DFT results

crystal & symmetry & system & theory & remark & result & experimental value \\
\hline
Y2Al3BN6 & Cm & external pressure of 1.5 GPa & PBE & - & calculated band gap 2.21 eV & - \\
Li2HfTa & Pmm2 & - & SevenNet-l3i5 (machine-learned potential) & - & lowest optical phonon at the zone centre (negative if imaginary) 52.91 cm⁻¹ & - \\
BiSbSeTe2 & Cm & -3% biaxial strain parallel to (001) & PET-OMat-S+D3(BJ) (machine-learned potential) & - & energy relative to the unstrained cell 9.306 meV/atom; mean in-plane stress, positive in tension -1.573 GPa & - \\
glaserite-type K3NaCr2O8 & - & external pressure of 6 GPa & PBE & - & volume 14.4 Å³ per atom & K3NaCr2O8 (P-3m1) at ambient pressure: volume 15.97 Å³/atom (diffraction) \\
WPtNi & Imm2 & +3.6% shear deformation between [001] and [100] & PBEsol & - & calculated band gap 0.00 eV & - \\
Sr3CrN3 & P63/m & external pressure of 10 GPa & PBE & - & density of states within about 0.4 eV of the Fermi level 0.312 states/eV per atom & - \\
ZrTiNbN3 & I4mm & -1% biaxial strain parallel to (001) & PET-OMat-S (machine-learned potential) & - & volume 10.9 Å³ per atom & - \\
ordered TiSi0.5Ge0.5 & Pmma & - & PBEsol & without LO-TO splitting & highest zone-center phonon frequency 403 cm⁻¹ & - \\
SnWS3Se & P3m1 & +2% biaxial strain in the (0001) plane, other dimensions held & r2SCAN & - & calculated band gap 0.00 eV & - \\
Ta3VO10 & Pm & -1.5% biaxial strain in the (001) plane & r2SCAN & - & longest distance from O to its first shell of neighbours 2.214 Å; strain normal to the (001) plane 1.234 % & - \\
Hf4WN5 & I4/mmm & - & PET-MAD-S 1.6 (machine-learned potential) & without LO-TO splitting & highest zone-center phonon frequency 575 cm⁻¹ & - \\
TiMoCoAl & Pmmm & - & PET-OMat-S (machine-learned potential) & without LO-TO splitting & highest zone-center phonon frequency 383 cm⁻¹ & - \\
ordered Si0.5Ge0.5 & R-3m & - & PET-OMat-S (machine-learned potential) & without LO-TO splitting & highest zone-center phonon frequency 471 cm⁻¹ & Si0.5Ge0.5 (diamond-type random alloy, Fd-3m): highest zone-centre phonon 490 cm⁻¹ (film, 300 K, Raman scattering) \\
SnF2Br2 & Cmmm & - & LDA & doubtful & hole mass (harmonic mean over directions) 1.711 m_e & - \\
ScYN2 & P3m1 & on the lattice of ScInN2 & PBE & - & density of states within about 0.4 eV of the Fermi level 0.039 states/eV per atom & - \\
Ti2Pt2SiGe & P-4m2 & -2.4% strain applied along the [100] axis & PET-OMAD-S (machine-learned potential) & - & lowest optical phonon at the zone centre (negative if imaginary) 104.8 cm⁻¹ & - \\